Calculated properties

According to r2SCAN+D4, Ba1 O8 S2 Zn1 [R$\bar{3}$, No. 148] (remark: without LO-TO splitting) has a highest zone-center phonon of 1163 cm-1.
According to DFT-PBEsol, As1 Ga5 N2 P1 Sb1 [Cm, No. 8] (remark: without LO-TO splitting) has a highest zone-center phonon of 535 cm-1.
According to DFT (LDA), C2 Ge1 Si2 Sn1 [I$\bar{4}$m2, No. 119] (remark: without LO-TO splitting) has a highest zone-center phonon of 632 cm-1.
According to r2SCAN+D4, Bi2 Na2 O2 S1 Se1 [P4mm, No. 99] (+1.5% [001] uniaxial strain, lateral dimensions fixed) (remark: without LO-TO splitting) has a highest zone-center phonon of 450 cm-1.
At the PET-OMat-S (machine-learned potential) level, Ni2Ge [P63/mmc] (+1% biaxial strain in the (0001) plane) (remark: without LO-TO splitting) shows a highest zone-center phonon of 276 cm-1.
At the DFT-PBEsol level, Ba1 Se4 W1 [I4$_1$/amd, No. 141] (biaxial ε$_∥$ = +1%, (001) plane) (remark: without LO-TO splitting) shows a highest zone-center phonon of 317 cm-1.
According to r2SCAN+D3(BJ), F4 K2 O2 W1 [C2/m, No. 12] (remark: without LO-TO splitting) has a highest zone-center phonon of 878 cm-1.
According to vdW-DF-cx, Pt1 Ru1 Sc2 [P4/mmm, No. 123] (remark: without LO-TO splitting) has a highest zone-center phonon of 338 cm-1.
At the rev-vdW-DF2 level, Hf3 Sb1 [Pm$\bar{3}$m, No. 221] (remark: without LO-TO splitting) shows a highest zone-center phonon of 158 cm-1.
According to DFT-PBEsol, Cr2 Fe1 O6 Sn1 [R3, No. 146] (remark: without LO-TO splitting) has a highest zone-center phonon of 578 cm-1.
According to DFT (r2SCAN), tantalum monophosphide (TaP) [I4$_1$md, No. 109] (remark: without LO-TO splitting) has a highest zone-center phonon of 411 cm-1. Experimentally, it has a highest zone-centre phonon of 410.9 cm⁻¹ (non-centrosymmetric body-centred tetragonal (NbAs type), single crystal, 300 K, polarized micro-Raman).
According to DFT (r2SCAN), Al1 Cs1 S2 [Ama2, No. 40] (remark: without LO-TO splitting) has a highest zone-center phonon of 528 cm-1.
According to GAM, As1 Ca1 Cd1 H1 [P6$_3$mc, No. 186] (+1.5% uniaxial strain parallel to [11$\bar{2}$0]) (remark: without LO-TO splitting) has a highest zone-center phonon of 1198 cm-1.
According to DFT-PBEsol, Ca3 O8 P2 [C2/m, No. 12] (remark: doubtful: it relaxed to a cell whose proportions differ from the given one's by over 8%; without LO-TO splitting) has a highest zone-center phonon of 1073 cm-1. Experimentally, Ca3 O8 P2 (R-3m) has a highest zone-centre phonon of 1095 cm⁻¹ (powder, Raman).
According to hybrid DFT (HSE06), In2Al2PAs3 [P3m1] (-2.4% biaxial strain in the (10-10) plane) (remark: without LO-TO splitting) has a highest zone-center phonon of 450 cm-1.
According to DFT (r2SCAN), Ba1 O3 Pd1 [C2/m, No. 12] (remark: without LO-TO splitting) has a highest zone-center phonon of 597 cm-1.
According to DFT (r2SCAN), Be3 Hg1 S2 Se2 [Pmm2, No. 25] (biaxial ε$_∥$ = -1.6%, (001) plane) (remark: without LO-TO splitting) has a highest zone-center phonon of 613 cm-1.
According to MACE-MPA-0 (machine-learned potential), C1 Hf3 N3 Ti1 [Pmmm, No. 47] (remark: without LO-TO splitting) has a highest zone-center phonon of 583 cm-1.
At the PET-OMat-S+D3(BJ) (machine-learned potential) level, Ga1 P1 S1 Se3 [P1, No. 1] (keeping the GaAsSSe$_3$ lattice) (remark: without LO-TO splitting) shows a highest zone-center phonon of 484 cm-1.
According to PET-OMat-S (machine-learned potential), Cu1 Ga7 [Fm$\bar{3}$m, No. 225] (remark: without LO-TO splitting) has a highest zone-center phonon of 160 cm-1.
According to SevenNet-l3i5 (machine-learned potential), Cr1 N1 Y2 [R$\bar{3}$m, No. 166] (biaxial ε$_∥$ = +3%, (0001) plane) (remark: without LO-TO splitting) has a highest zone-center phonon of 254 cm-1.
According to DFT-PBEsol, Ge1 Pd2 Si1 [Fm$\bar{3}$m, No. 225] (remark: without LO-TO splitting) has a highest zone-center phonon of 181 cm-1.
At the MACE-MPA-0 (machine-learned potential) level, WC-type niobium(III) nitride (remark: without LO-TO splitting) shows a highest zone-center phonon of 547 cm-1.
At the hybrid DFT (HSE06) level, cobalt monosilicide (CoSi) [Pnma, No. 62] (remark: without LO-TO splitting) shows a highest zone-center phonon of 439 cm-1. Experimentally, CoSi (P213) has a highest zone-centre phonon of 420 cm⁻¹ (single crystal, infrared reflectivity).